Computed values

Calculations on C1 Ti2 Tl1 [R-3m] with Ziman's formula (on r²SCAN's electron-phonon coupling, with PBEsol's spin-orbit correction) yield a (1/ρ)(dρ/dT) of the phonon-limited resistivity at 300 K in r2SCAN with any SOC correction of 0.416 % per K.

Calculations on Hg1 N1 Sc3 [Pm-3m] with DFT-r2SCAN yield a magnetization M of 0.00 μB/atom.

Calculations on α-quartz GeO₂ [P3₁21] with B3LYP yield a static dielectric constant κ of 5.6. Experimentally, GeO2 (P42/mnm) has a static permittivity of 14.5 (single crystal, in the basal plane, infrared reflectance).

With DFT-r2SCAN, we obtain for Bi1 Rh3 Sn2 [P-62m] a bulk elastic modulus of 141 GPa.